We ran r2SCAN+rVV10 on tetragonal CsPb<sub>2</sub>Cl<sub>5</sub> and found that its ω<sub>max</sub>(Γ) without LO-TO splitting is 220 cm^-1, its position of the strongest Raman peak is 203 cm^-1, its Raman scattering efficiency of the strongest peak above 50 cm⁻¹ is 287.3 10⁻⁹ per cm and steradian, its combined scattering efficiency of all Raman peaks above 50 cm⁻¹ (longitudinal optical phonons omitted) is 790.9 10⁻⁹ per cm and steradian and its contribution of the strongest Raman mode to the total peak area above 50 cm⁻¹ (without longitudinal optical modes) is 36 %.
We ran r2SCAN+rVV10 on tetragonal Tl<sub>2</sub>MgF<sub>4</sub> (I4/mmm, #139) and found that its ρ is 7.60 g/cm3, its energy relative to competing phases is -4 meV atom⁻¹ and its E<sub>coh</sub> per atom is 4.20 eV atom⁻¹.
We ran hybrid DFT (HSE06) on tetragonal Cu<sub>2</sub>FeGaTe<sub>4</sub> (I-4, #82) and found that its calculated bandgap is 0.61 eV.
We ran DFT (r2SCAN) on cubic Ra<sub>3</sub>Sr (Pm-3m, #221) and found that its ρ is 4.52 g/cm3 and its E<sub>coh</sub> per atom is 1.51 eV atom⁻¹.
We ran r2SCAN+rVV10 on orthorhombic CaAuSCl (Cmme, #67) and found that its magnetic moment is 0.00 Bohr magnetons per atom.
We ran r2SCAN+rVV10 on monoclinic Tl<sub>2</sub>SnBr<sub>2</sub>F<sub>4</sub> (C2/m, #12) and found that its E<sub>form</sub> is -1.92 eV atom⁻¹.
When YInSb₂O₈ (P2/c, #13) is calculated with a calculation of effective masses (r2SCAN on HSE06's structure, without spin-orbit coupling), the abs(E<sub>v</sub>↑ − E<sub>v</sub>↓) is 0.00 eV.
We ran DFT (r2SCAN) on rhombohedral PbPoO<sub>3</sub> (R3c, #161) and found that its calculated smallest valence-to-conduction band separation at the same k-point is 3.28 eV.
When trigonal ThAg<sub>2</sub>As<sub>2</sub> (P-3m1, #164) is calculated with DFT (r2SCAN), the ρ is 8.69 g/cm3, the energy relative to competing phases is 21 meV atom⁻¹ and the E<sub>coh</sub> per atom is 4.20 eV atom⁻¹.
We ran r2SCAN+U, quasi-harmonic to first order on Ni3MnO4 (Cmmm) and found that its orientation-averaged CLTE at room temperature calculated with r²SCAN+U is 9.9 ppm/°C, its r²SCAN+U average coefficient of linear thermal expansion between 300 and 1000 K is 11.5 ppm/°C, its r2SCAN+U Grüneisen parameter γ at room temperature is 1.61 and its r2SCAN+U thermal pressure coefficient at room temperature is 5.72 MPa/K.
We ran r2SCAN+rVV10 on tetragonal cesium tetraiodogallate (P4/n, #85) and found that its calculated smallest valence-to-conduction band separation at the same k-point is 2.81 eV.
When monoclinic KCu<sub>3</sub>Te<sub>2</sub> (C2/m, #12) is calculated with DD-r2SCANH with spin-orbit coupling, the calculated bandgap is 1.20 eV.
We ran vdW-DF-cx on Sc2SeSI2 (Pmm2) and found that its magnetic moment is 0.00 Bohr magnetons per atom.
We ran rev-vdW-DF2 on trigonal zinc phosphorus triselenide (P-31m, #162) and found that its volume is 22.9 Å³/atom.
In experiments on PdF2 (P42/mnm), the density is 5.76 g/cm³ (tetragonal, 298 K). In experiments on PdF2 (phase not stated), the cohesive energy is 3.46 eV per atom (heats of formation). We ran r2SCAN+rVV10 on rutile-type PdF2 (P42/mnm) and found that its ρ is 5.76 g/cm3 and its E<sub>coh</sub> per atom is 3.48 eV atom⁻¹.
We ran DFT (r2SCAN) on NaSn5 (P-421m) and found that its calculated bandgap is 0.00 eV.
We ran G₀W₀@r2SCAN (with r2SCAN's spin-orbit coupling added) on trigonal Ba<sub>6</sub>N<sub>3</sub>ClF<sub>2</sub> (P-3m1, #164) and found that its calculated minimum direct band gap (G0W0+SOC) is 2.11 eV and its calculated offset of the smallest direct gap above the band gap in G0W0 with SOC is 0.00 eV.
We ran phonons alone in r2SCAN, at 300 K on cubic ordered Hf<sub>0.5</sub>Ti<sub>0.5</sub>Ru (Fm-3m, #225) and found that its mean free path of conduction electrons at room temperature with the r2SCAN meta-GGA is 50.0 nm.
We ran DFT (r2SCAN) on Li2CuTaO4 (C2/m) and found that its volume is 10.4 Å³/atom.
When monoclinic BaSi<sub>3</sub> (C2/m, #12) is calculated with r2SCAN+rVV10, the ρ is 3.78 g/cm3, the energy relative to competing phases is 178 meV atom⁻¹ and the E<sub>coh</sub> per atom is 4.34 eV atom⁻¹.
In experiments on NaBO2 (hexagonal, R-3c), the density is 2.464 g/cm³. We ran DFT (r2SCAN) on NaBO2 (Cmc21) and found that its ρ is 2.43 g/cm3, its energy relative to competing phases is 40 meV atom⁻¹ and its E<sub>coh</sub> per atom is 5.63 eV atom⁻¹.
When tetragonal tin(IV) selenide (P4<sub>2</sub>/nmc, #137) is calculated with DD-r2SCANH with spin-orbit coupling, the DD-r²SCANH E<sub>g</sub>(min. direct) − E<sub>g</sub>(fundamental) is 0.00 eV.
When triclinic Ta<sub>2</sub>Ru<sub>3</sub>RhB<sub>4</sub> (P1, #1) is calculated with DFT (r2SCAN), the volume is 11.2 Å³/atom.
When tetragonal YIrC (P4/mmm, #123) is calculated with r2SCAN+rVV10, the magnetic moment is 0.00 Bohr magnetons per atom.
When rhombohedral RbYSe<sub>2</sub> (R-3m, #166) is calculated with G0W0 with spin-orbit coupling, the calculated bandgap is 3.41 eV.
When hexagonal RbAs<sub>4</sub>O<sub>6</sub>Br (P6/mmm, #191) is calculated with hybrid DFT (HSE06), the calculated smallest valence-to-conduction band separation at the same k-point is 4.61 eV.
When orthorhombic BaCo<sub>2</sub>Ge<sub>2</sub>O<sub>7</sub> (Pnma, #62) is calculated with DFT (r2SCAN), the E<sub>form</sub> is -1.83 eV atom⁻¹.
When orthorhombic mercuric bromoiodide (Cmc2<sub>1</sub>, #36) is calculated with the Wannier-Mott model (on r2SCAN's masses and permittivity), the a<sub>exc</sub> (Wannier-Mott) is 8.0 Å and the exciton binding energy in the hydrogenic Wannier model is 0.195 eV.
We ran r2SCAN+rVV10 on trigonal Hf<sub>2</sub>NH<sub>2</sub> (P-3m1, #164) and found that its calculated bandgap is 0.00 eV.
When LiNbO3 (R-3) is measured, the highest zone-centre phonon is 738 cm⁻¹ (powder, Raman scattering). When orthorhombic LN (Pnma, #62) is calculated with hybrid DFT (HSE06) (remark: without LO-TO splitting), the ω<sub>max</sub>(Γ) is 910 cm^-1.
When hexagonal hafnium(III) bromide (P6<sub>3</sub>/mcm, #193) is calculated with rev-vdW-DF2, the magnetic moment is 0.00 Bohr magnetons per atom.
When NaPdH2 (P4/mmm) is calculated with DFT (r2SCAN), the volume is 10.8 Å³/atom.